At the PBEsol level, La2CoPtO6 (P21/c, no. 14) (without spin polarization) shows an energy relative to the ferromagnetic start of 244.9 meV per Co atom.
Experiment gives YN (Fm-3m) a band gap of 1.5 eV. According to QSGW, rock-salt yttrium(III) nitride (Fm-3m, no. 225) has a computed band gap of 1.38 eV.
According to PET-OMAD-S (machine-learned potential), LaCuZn2Si (Imm2, no. 44) (remark: without LO-TO splitting) has a highest zone-center phonon of 300 cm-1.
At the HSE06 level, Fe3Co4 (R3) shows a magnetic moment of 2.37 μB/atom.
According to PET-OMat-S (machine-learned potential), MgAg2SiSSe3 (Cm) has a volume of 24.8 Å³/atom.
At the LDA level, Mg2SeS (P-4m2) (-3% uniaxial strain along [100]) shows an electron effective mass of 0.23 m_e.
As measured, unstrained ZnS (P63mc) has a hole mass of 0.49 m_e (in the basal plane, top). According to r2SCAN, wurtzite ZnS (P63mc) (+3.6% shear strain between [1-100] and [11-20]) has a hole mass (harmonic mean over directions) of 0.504 m_e, an energy relative to the unstrained cell of 2.649 meV/atom and a shear stress of 1.233 GPa.
According to MACE-MPA-0 (machine-learned potential), CrRhF6 (P-31c) (remark: without LO-TO splitting) has a highest zone-center phonon of 558 cm-1.